{"compound": "CoGeNiSi", "space_group": "Pmc2₁", "system": "-3% [100] uniaxial strain", "method": "DFT-LDA", "D(E) averaged from about 0.2 eV below to about 0.2 eV above E_F [states/eV per atom]": 0.359, "elastic strain energy [meV per atom]": 2.215, "longitudinal stress in uniaxial tension (+) or compression (−) [GPa]": -1.764}
{"compound": "Ta3WMo3", "space_group": "R3m", "method": "DFT (PBEsol)", "remark": "doubtful: the k-mesh, or the interpolation on it, may be too coarse", "D(E) averaged from about 0.2 eV below to about 0.2 eV above E_F [states/eV per atom]": 0.482}
{"compound": "HfMoN2", "space_group": "P-3m1", "method": "r2SCAN meta-GGA", "D(E) averaged from about 0.2 eV below to about 0.2 eV above E_F [states/eV per atom]": 0.311}
{"compound": "cubic O₃SrW", "system": "cell parameters taken from BaWO₃", "method": "DFT (PBEsol)", "D(E) averaged from about 0.2 eV below to about 0.2 eV above E_F [states/eV per atom]": 0.341, "Hill shear modulus [GPa]": 73.13, "isotropic Young's modulus in the Voigt–Reuss–Hill (VRH) scheme [GPa]": 192.9, "elastic modulus C11 [GPa]": 352.8, "elastic modulus C12 [GPa]": 89.81, "elastic modulus C44 [GPa]": 48.31}
{"compound": "NbN", "space_group": "Fm-3m", "system": "on the lattice of ZrN", "method": "DFT (PBEsol)", "D(E) averaged from about 0.2 eV below to about 0.2 eV above E_F [states/eV per atom]": 0.573, "Hill shear modulus [GPa]": 92.41, "isotropic Young's modulus in the Voigt–Reuss–Hill (VRH) scheme [GPa]": 238.6, "elastic modulus C11 [GPa]": 379.2, "elastic modulus C12 [GPa]": 96.05, "elastic modulus C44 [GPa]": 68.98, "lab value": "unstrained NbN (Fm-3m): shear modulus 165 GPa (Voigt average of elastic constants measured by neutron scattering), C11 608 GPa (295 K, neutron scattering), C12 134 GPa (295 K, neutron scattering), C44 117 GPa (295 K, neutron scattering); unstrained NbN (cubic, Fm-3m): Young's modulus 360 GPa (298 K)"}
{"compound": "LiNiO₂", "space_group": "P4/mmm", "method": "WC", "D(E) averaged from about 0.2 eV below to about 0.2 eV above E_F [states/eV per atom]": 0.730, "mean magnitude of the group velocity on the Fermi surface [10⁵ m/s]": 3.399, "largest on-site spin moment [μB]": 0.000}
{"compound": "AsIn₃N₂", "space_group": "P3m1", "method": "r2SCAN meta-GGA", "D(E) averaged from about 0.2 eV below to about 0.2 eV above E_F [states/eV per atom]": 0.152}
{"compound": "GeSb2S4", "space_group": "R-3m", "system": "+1% biaxial strain in the (0001) plane", "method": "rVV10", "D(E) averaged from about 0.2 eV below to about 0.2 eV above E_F [states/eV per atom]": 0.458, "elastic strain energy [meV per atom]": 1.540, "average in-plane normal stress (+ tensile, − compressive) [GPa]": 1.042}
{"compound": "TiCuAl2", "space_group": "Cmmm", "system": "on the lattice of TiTaAl2", "method": "DFT (PBE)", "D(E) averaged from about 0.2 eV below to about 0.2 eV above E_F [states/eV per atom]": 0.739, "mean magnitude of the group velocity on the Fermi surface [10⁵ m/s]": 3.600, "largest on-site spin moment [μB]": 0.000}
{"compound": "HfLiZr₂", "space_group": "Pmm2", "system": "+0.75% [001] uniaxial strain", "method": "DFT (PBEsol)", "D(E) averaged from about 0.2 eV below to about 0.2 eV above E_F [states/eV per atom]": 1.226, "mean magnitude of the group velocity on the Fermi surface [10⁵ m/s]": 2.468, "elastic strain energy [meV per atom]": 0.119, "longitudinal stress in uniaxial tension (+) or compression (−) [GPa]": 0.381}
{"compound": "AlInSe₂Te", "space_group": "Cm", "system": "+1.5% axial strain along [100] at fixed cross-section", "method": "PBE+D3(BJ)", "D(E) averaged from about 0.2 eV below to about 0.2 eV above E_F [states/eV per atom]": 0.108, "elastic strain energy [meV per atom]": 1.097, "longitudinal stress in uniaxial tension (+) or compression (−) [GPa]": 0.978}
{"compound": "Ba₂F₂Fe₂OS₂", "space_group": "I4/mmm", "method": "DFT (PBEsol)", "D(E) averaged from about 0.2 eV below to about 0.2 eV above E_F [states/eV per atom]": 0.423, "largest on-site spin moment [μB]": 3.154}
{"compound": "CoNiSi₂", "space_group": "Pmn2₁", "system": "under biaxial strain of +2% in the (001) plane, other dimensions fixed", "method": "DFT (PBEsol)", "D(E) averaged from about 0.2 eV below to about 0.2 eV above E_F [states/eV per atom]": 0.351, "elastic strain energy [meV per atom]": 12.62, "average in-plane normal stress (+ tensile, − compressive) [GPa]": 8.472}
{"compound": "AuInSn₂", "space_group": "P3̄m1", "method": "vdW-DF-cx", "D(E) averaged from about 0.2 eV below to about 0.2 eV above E_F [states/eV per atom]": 0.367, "mean magnitude of the group velocity on the Fermi surface [10⁵ m/s]": 9.327}
{"compound": "C₂GeW", "space_group": "P3m1", "method": "DFT (PBEsol)", "D(E) averaged from about 0.2 eV below to about 0.2 eV above E_F [states/eV per atom]": 0.236, "mean magnitude of the group velocity on the Fermi surface [10⁵ m/s]": 5.195}
{"compound": "PbSiGe6", "space_group": "Amm2", "system": "+0.8% uniaxial strain along [010]", "method": "DFT (PBE)", "remark": "doubtful: the k-mesh, or the interpolation on it, may be too coarse", "D(E) averaged from about 0.2 eV below to about 0.2 eV above E_F [states/eV per atom]": 0.090}
{"compound": "Co₃Mn₅Pt₂", "space_group": "P4/mmm", "method": "rev-vdW-DF2", "D(E) averaged from about 0.2 eV below to about 0.2 eV above E_F [states/eV per atom]": 0.859, "spin polarisation of the electronic states near the Fermi level [%]": 55.28, "largest on-site spin moment [μB]": 3.691}
{"compound": "PtReS₄", "space_group": "P2/m", "method": "r2SCAN meta-GGA", "D(E) averaged from about 0.2 eV below to about 0.2 eV above E_F [states/eV per atom]": 0.514}
{"compound": "AgAs₂BaRh", "space_group": "I4̄m2", "system": "+1.5% (001) biaxial strain", "method": "DFT (PBEsol)", "D(E) averaged from about 0.2 eV below to about 0.2 eV above E_F [states/eV per atom]": 0.597, "elastic strain energy [meV per atom]": 2.331, "average in-plane normal stress (+ tensile, − compressive) [GPa]": 1.154}
{"compound": "Mo₂N", "space_group": "R3̄m", "system": "sheared by +3.38% between the [0001] and [11̄00] axes", "method": "DFT (PBE)", "D(E) averaged from about 0.2 eV below to about 0.2 eV above E_F [states/eV per atom]": 0.563, "mean magnitude of the group velocity on the Fermi surface [10⁵ m/s]": 4.112}
{"compound": "VCr2MoN4", "space_group": "Pmm2", "method": "r2SCAN meta-GGA", "D(E) averaged from about 0.2 eV below to about 0.2 eV above E_F [states/eV per atom]": 0.508}
{"compound": "C₂NbTi", "space_group": "P4/mmm", "method": "DFT (PBE)", "D(E) averaged from about 0.2 eV below to about 0.2 eV above E_F [states/eV per atom]": 0.325, "mean magnitude of the group velocity on the Fermi surface [10⁵ m/s]": 6.201}
{"compound": "Pt3Ag5", "space_group": "Pm", "method": "DFT (PBEsol)", "D(E) averaged from about 0.2 eV below to about 0.2 eV above E_F [states/eV per atom]": 0.491}
{"compound": "AsBi₂Cl₂Cu₂N", "space_group": "R3m", "system": "P = 1.5 GPa", "method": "r2SCAN meta-GGA", "D(E) averaged from about 0.2 eV below to about 0.2 eV above E_F [states/eV per atom]": 0.509}